Task: estimate the MEAM (force field) result for B19 PtTi (+1.5% axial strain in the [001] direction).
Answer: volume 16 Å³ per atom
As measured, unstrained PtTi (Pm-3m) has a volume of 16.26 Å³/atom (diffraction).

Task: estimate the r2SCAN meta-GGA result for Sn2O (P-3m1, No. 164) (remark: without LO-TO splitting).
Answer: top optical phonon 161 cm⁻¹

Task: estimate the optB88-vdW result for 1T-NbTe2 (P-3m1) (at 1 GPa).
Answer: volume 28 Å³ per atom
Experimentally, NbTe2 (C2/m) at ambient pressure has a volume of 26.20 Å³/atom (diffraction).

Task: estimate the rVV10 result for GeSb2Te4 (R3m, No. 160) (+2% axial strain in the [11-20] direction).
Answer: energy relative to the unstrained cell 2.003 meV/atom and uniaxial stress, positive in tension 0.948 GPa

Q: What does HSE12s give for Mo2LaGe2C (P4/mmm, No. 123)?
A: The volume is 17 Å³ per atom.

Q: What does r2SCAN meta-GGA give for CuBiS2 (Pnma) (at 4.5 GPa)?
A: The volume is 21 Å³ per atom.
In the lab, CuBiS2 (Pnma) at ambient pressure shows a volume of 21.81 Å³/atom (diffraction).

Task: estimate the HSE06 hybrid DFT result for ordered Cs0.5K0.5BeBr3 (Cm, No. 8) ((100) plane strained biaxially by +0.75%).
Answer: calculated band gap 5.6 eV

Task: estimate the PET-OMAD-S+D3(BJ) (machine-learned potential) result for AuCN (P6mm, No. 183) (remark: doubtful: it relaxed to a cell whose proportions differ from the given one's by over 8%; without LO-TO splitting).
Answer: top optical phonon 2252 cm⁻¹
In the lab, it shows a highest zone-centre phonon of 2236 cm⁻¹ (powder, infrared spectroscopy).

Q: What does HSE03+SOC give for Cu7Zn (Fm-3m, No. 225)?
A: The density of states within about 0.2 eV of the Fermi level is 0.244 states/eV per atom.

Q: What does AM05 give for ordered Ga0.75Al0.25P0.5As0.5 (Pmm2, No. 25)?
A: The calculated smallest direct gap is 1.281 eV.

Q: What does MACE-MPA-0 (machine-learned potential) give for BiIn2SbO8 (Immm, No. 71)?
A: The shear modulus (Hill average) is 63.72 GPa, the Young's modulus (Hill average) is 166.4 GPa, the Poisson's ratio (Hill average) is 0.306, the longitudinal speed of sound in a polycrystal is 5.653 km/s, the transverse speed of sound in a polycrystal is 2.991 km/s and the elastic Debye temperature is 419.3 K.

Task: estimate the PET-OMat-S (machine-learned potential) result for AlZn2AuY4 (R-3m, No. 166).
Answer: bulk modulus 64 GPa

Task: estimate the HSE06 hybrid DFT result for Ag2Nb3 (I4/mmm, No. 139).
Answer: elastic constant C33 204.9 GPa, elastic constant C44 58.04 GPa, Poisson's ratio (Hill average) 0.327, longitudinal speed of sound in a polycrystal 4.936 km/s, transverse speed of sound in a polycrystal 2.502 km/s and elastic Debye temperature 320.8 K

Task: estimate the r2SCAN meta-GGA result for Cd2Zn4SeS5 (P1).
Answer: volume 22 Å³ per atom

Q: What does HSE06 hybrid DFT give for MgTiPt2 (P4/mmm)?
A: The calculated band gap is 0.0 eV.

Q: What does PET-OMat-S (machine-learned potential) give for SnSe2 (R-3m, No. 166) (remark: doubtful: it includes the strain energy of another functional's geometry)?
A: The energy relative to the octahedral (1T) structure is -4.07 meV/atom.

Q: What does PET-OMat-S (machine-learned potential) give for Ce3NaRb2S6 (C2/m, No. 12)?
A: The transverse speed of sound in a polycrystal is 2.314 km/s and the elastic Debye temperature is 249.3 K.

Q: What does HSE06 hybrid DFT give for Ag2HgSiSe4 (I-42m) (+6.75% shear strain between [110] and [001])?
A: The calculated smallest direct gap is 0.983 eV, the energy relative to the unstrained cell is 7.652 meV/atom and the shear stress is 1.377 GPa.

Q: What does r2SCAN+D3(BJ) give for ordered Zn2Sn0.5Ge0.5O4 (C2/m, No. 12)?
A: The volume is 11 Å³ per atom.

Task: estimate the MS2 result for MoP (P6_3/mmc, No. 194).
Answer: energy of formation -0.5 eV per atom

Q: What does GGA-PBEsol give for Al4NP2As (Pmm2)?
A: The shear modulus (Hill average) is 49.18 GPa, the Young's modulus (Hill average) is 126.3 GPa, the Poisson's ratio (Hill average) is 0.284, the Vickers hardness (empirical estimate) is 7.426 GPa and the longitudinal speed of sound in a polycrystal is 7.357 km/s.

Task: estimate the r2SCAN meta-GGA result for ordered Cd0.75Zn0.25Se (P3m1, No. 156) (using the Cd3ZnS4 cell parameters).
Answer: mean distance to the nearest neighbour 2.471 Å and mean distance from the Se site to its 4 nearest neighbours 2.498 Å

Q: What does r2SCAN+D3(BJ) give for Hg6Se5S (C2)?
A: The energy of formation is -0.3 eV per atom.

Q: What does r2SCAN meta-GGA give for MgZn3S4 (P-4m2)?
A: The density is 3.563 g/cm³, the mean distance to the nearest neighbour is 2.353 Å, the lattice constant a is 3.853 Å, the lattice constant c is 10.94 Å and the mean distance from the Mg site to its 4 nearest neighbours is 2.428 Å.

Q: What does rVV10+SOC give for TaSe2 (R-3m, No. 166)?
A: The density of states within about 0.2 eV of the Fermi level is 0.608 states/eV per atom.

Task: estimate the LAK result for RhMnTiGe (F-43m, No. 216) ((001) plane strained biaxially by +1.6%).
Answer: volume 14 Å³ per atom

Task: estimate the GGA-PBEsol result for Ga2Ag2La (I4/mmm, No. 139).
Answer: volume 20 Å³ per atom

Task: estimate the r2SCAN meta-GGA result for Y4Se3O4 (Amm2, No. 38).
Answer: mean electron mass 0.16 electron masses

Q: What does PET-OMAD-S (machine-learned potential) give for ordered Cd0.75Mg0.25S0.75Te0.25 (P3m1, No. 156)?
A: The bulk modulus is 52 GPa.

Task: estimate the r2SCAN meta-GGA result for GaAg2SrSi (I4mm, No. 107).
Answer: resistivity at 300 K 15 μΩ cm

Q: What does TASK give for SnSr2Te3 (Immm, No. 71)?
A: The hole mass (harmonic mean over directions) is 0.367 m_e.

Task: estimate the GGA-PBEsol result for CuAg2AsO4 (I-4, No. 82) (remark: without LO-TO splitting).
Answer: top optical phonon 683 cm⁻¹